First-principles data

B2 RhAl in Pm-3m by DFT (PBE) => mean atomic volume 13.6 Å³ per atom
lithium orthotellurate in R3̄, rhombohedral by DFT (PBE) => mean atomic volume 10.6 Å³ per atom; vs lab value: volume = 9.69 Å³/atom (diffraction)
germanium carbide in Imm2, orthorhombic by rev-vdW-DF2 => mean atomic volume 14.2 Å³ per atom
zincblende zinc monoselenide by CHGNet 0.3.0+D3(BJ) (machine-learned potential) => mean atomic volume 22.7 Å³ per atom; vs lab value: volume = 22.76 Å³/atom (diffraction)
ordered Sn₁.₇₅Ge₀.₂₅SiC in Cm, monoclinic by DFT (PBEsol) => mean atomic volume 18.3 Å³ per atom
Cu5PdP2As2 in Fmm2 by DFT (PBE) => mean atomic volume 17.3 Å³ per atom
Sn₄Si₇Ge in Cm, monoclinic by GFN1-xTB (tight binding) => mean atomic volume 25.3 Å³ per atom
Cs₂PbSnBr₄Cl₂ in I4/mmm, tetragonal by PET-MAD-S 1.6 (machine-learned potential) => mean atomic volume 38.9 Å³ per atom
Rb2TeBr6 in Fm-3m by MACE-MPA-0 (machine-learned potential) => mean atomic volume 38.4 Å³ per atom
ordered Mg₀.₁₂₅Hg₀.₃₇₅Zn₀.₅S in R3m, rhombohedral by DFT (PBEsol) => mean atomic volume 21.8 Å³ per atom
L10 FeNi in P4/mmm by EAM (force field) => mean atomic volume 11.3 Å³ per atom; vs lab value: volume = 11.49 Å³/atom (diffraction)
NaBiSeTe in R3m, rhombohedral by DFT (PBE) => mean atomic volume 30.5 Å³ per atom